1. Sc<sub>2</sub>Ti<sub>2</sub>Ir<sub>3</sub> [R-3m], +3% strain applied along the [1-100] axis: DFT (PBEsol) volume 17 Å³/atom
2. Mn<sub>6</sub>NiBi<sub>2</sub> [P-62m]: DFT (PBEsol) (remark: not the ground state; without LO-TO splitting) top zone-centre optical mode 250 cm-1
3. In<sub>3</sub>AlP<sub>4</sub> [R-3m], +3% strain applied along the [0001] axis: DFT (PBEsol) stress along the uniaxial loading direction (positive for tension) 2.488 GPa
4. Ni<sub>12</sub>AlP<sub>3</sub> [P4/mmm]: HSE06 hybrid DFT volume 10 Å³/atom
5. TaNbWMo [Imm2]: PET-MAD-S 1.6 (machine-learned potential) formation energy per atom -0.1 eV per atom
6. PbCd4Se5 [R3m]: r2SCAN meta-GGA hole conductivity effective mass (directional harmonic mean) 0.919 m₀
7. Mg<sub>4</sub>Zn<sub>2</sub>S<sub>3</sub>Te<sub>3</sub> [P3m1]: DFT (PBEsol) formation energy per atom -0.9 eV per atom
8. D03 trimanganese silicide: rSCAN magnetic moment 0.7 μB/atom
9. CsNaGeF<sub>6</sub> [P312]: PET-MAD-S 1.6 (machine-learned potential) stiffness matrix element C44 13.96 GPa, VRH Poisson's ratio 0.328, polycrystalline longitudinal elastic wave velocity v<sub>l</sub> 3.410 km s⁻¹, transverse sound velocity v<sub>t</sub> of the polycrystalline aggregate 1.724 km s⁻¹, Debye temperature Θ<sub>D</sub> from the average sound velocity 216.2 K
10. Mg<sub>5</sub>S<sub>4</sub>Te [I-4]: DFT (PBEsol) formation energy per atom -1.3 eV per atom
11. NaLiCoS<sub>2</sub> [Cm]: r2SCAN meta-GGA volume 18 Å³/atom
12. MgTaAu<sub>6</sub> [P4/mmm]: PET-MAD-S 1.6 (machine-learned potential) volume 18 Å³/atom
13. PbHg<sub>2</sub>Zn<sub>2</sub>Se<sub>5</sub> [R3m]: M06 calculated energy band gap 1.3 eV
14. C<sub>4</sub>Se<sub>6</sub> [P2<sub>1</sub>/c]: rVV10 crystal density 3.890 g/cm³, ⟨d<sub>NN</sub>⟩ 1.765 Å, lattice constant a 6.513 Å, lattice constant b 6.549 Å, lattice constant c 10.76 Å, β angle of the conventional unit cell 104.0 °
15. hafnium diantimonide [Pnma]: OFR2 volume 23 Å³/atom; vs measured: HfSb2 (Pnnm): volume = 24.00 Å³/atom (diffraction)
16. AlB2-type WB2 [P6/mmm]: r2SCAN meta-GGA lattice constant a 3.007 Å, lattice constant c 3.349 Å, crystal density 13.01 g/cm³, ⟨d<sub>NN</sub>⟩ 1.962 Å; vs measured: a = 3.02, c = 3.05 Å (AlB2 type); WB2 (hexagonal): density = 12.75 g/cm³